Computed values

Task: estimate the r²SCAN result for the (001) surface of V2Tc2Si (I4/mmm).
Answer: work function 5.10 eV

Task: estimate the r2SCAN+rVV10 result for Cu4Ga3AlTe8 (P-4).
Answer: energy above competing phases 4 meV/atom and cohesive energy 3.42 eV/atom

Task: estimate the GGA-PBEsol result for AcSi2(21-30) (P6/mmm).
Answer: work function 3.65 eV

Q: What does r²SCAN give for Li2CuAl (F-43m)?
A: The formation energy is -0.17 eV per atom.

Q: What does GGA-PBEsol give for Co21Zn2C6 (Fm-3m)?
A: The density is 9.02 g/cm³, the energy above competing phases is 50 meV/atom and the states at Fermi level is 1.06 per eV per atom.

Task: estimate the HSE06+D3 result for Zn3Ga8O3N8HF (Pmn21).
Answer: calculated least direct gap 2.48 eV, calculated band gap with spin-orbit coupling 2.48 eV, density 5.83 g/cm³ and energy above competing phases 18 meV/atom

Q: What does r²SCAN give for Ti3Ru2Pb2 (I4/mmm)?
A: The volume is 19.1 Å³ per atom.

Q: What does r2SCAN+rVV10 give for Mg2MnN2 (C2/m)?
A: The volume is 11.7 Å³ per atom.

Q: What does HSE give for InAl2As3 (Pmn21)?
A: The calculated band gap is 1.14 eV.

Task: estimate the r2SCAN, Reuss's bound at 300 K result for Nb12InPbSi4C6 (P-6).
Answer: Reuss bulk modulus at 300 K by r2SCAN 184.1 GPa

Task: estimate the HSE result for zinc oxide (ZnO) (I-43d).
Answer: calculated least direct gap 2.14 eV, density 5.91 g/cm³ and energy above competing phases 157 meV/atom
Measurements on ZnO (wurtzite, P63mc) find a band gap of 3.44 eV (single crystal, 10 K, photoluminescence). Measurements on ZnO (zincite, P63mc) find a density of 5.6 g/cm³.

Task: estimate the r2SCAN+rVV10 result for Cd8Al11Sn8As27 (I-4m2).
Answer: density 4.98 g/cm³, cohesive energy 3.31 eV/atom and states at Fermi level 0.01 per eV per atom

Q: What does HSE give for MgNiZrTi3O10 (P2/m)?
A: The volume is 11.8 Å³ per atom.

Task: estimate the r²SCAN result for ThGe(110) (I41md).
Answer: surface energy 0.92 J/m²

Task: estimate the r2SCAN+U result for MnTiO4 (P42/m).
Answer: formation energy -2.52 eV per atom

Task: estimate the HSE result for BaCa2O3 (P-3m1).
Answer: calculated band gap 3.86 eV

Q: What does GGA-PBEsol give for lanthanum dysprosium oxide (LaDyO3) (Pnma)?
A: The shear modulus is 65 GPa and the Young's modulus is 169 GPa.

Task: estimate the r²SCAN result for ScMoGe (I4/mmm).
Answer: volume 17.6 Å³ per atom

Q: What does r²SCAN give for the (130) surface of YIrS3 (Cmcm)?
A: The semilocal ionisation energy is 4.68 eV and the semilocal electron affinity is 3.94 eV.

Task: estimate the r²SCAN result for the (001) surface of Hf4Zr8C8S5 (Pm).
Answer: surface energy 1.11 J/m²

Q: What does r²SCAN give for BiMgTaO6 (P-421m)?
A: The shear modulus is 82 GPa and the Young's modulus is 210 GPa.

Q: What does HSE give for β-As2Te3 (R-3m)?
A: The band gap of a free layer in HSE06 is 0.98 eV.

Task: estimate the r²SCAN result for Ta2AuB (Cmcm).
Answer: density 16.49 g/cm³, cohesive energy 6.82 eV/atom and states at Fermi level 0.476 per eV per atom

Q: What does r²SCAN give for a neutral N vacancy in LaB3N (I4/mmm) (N-rich)?
A: The formation energy is 2.03 eV.

Task: estimate the r²SCAN result for CuBe7Zn4 (P-3m1).
Answer: shear modulus 95 GPa and Young's modulus 226 GPa

Q: What does r²SCAN give for Ca3Y2GeS4(010) (C2/m)?
A: The work function is 3.18 eV.

Q: What does r²SCAN give for TiTa6Fe6(0001) (R-3m) (remark: on the Ta side of (0001), next to Ta and Ti)?
A: The barrier to splitting gaseous CH4 in r2SCAN is 0.26 eV, the barrier to splitting adsorbed CH4 in r2SCAN is 0.43 eV, the transition-state energy for splitting CH4 in r2SCAN is 0.26 eV and the energy of CH4's fragments side by side in r2SCAN is -1.10 eV.

Q: What does r²SCAN give for YUO4 (I41/amd)?
A: The formation energy is -3.76 eV per atom.

Q: What does r2SCAN+rVV10 give for CsLiSn2 (R-3m)?
A: The bulk modulus is 22 GPa.

Task: estimate the r²SCAN result for TaNi2Pd (P21/m).
Answer: bulk modulus 237 GPa

Q: What does r2SCAN+U give for perovskite calcium ferrate(IV) (Pnma)?
A: The calculated band gap is 0.00 eV.

Task: estimate the r2SCAN with the RPA's correction result for the neutral oxygen vacancy in GaAlO3 (R3c).
Answer: energy of a vacancy of O with the RPA's correction 6.02 eV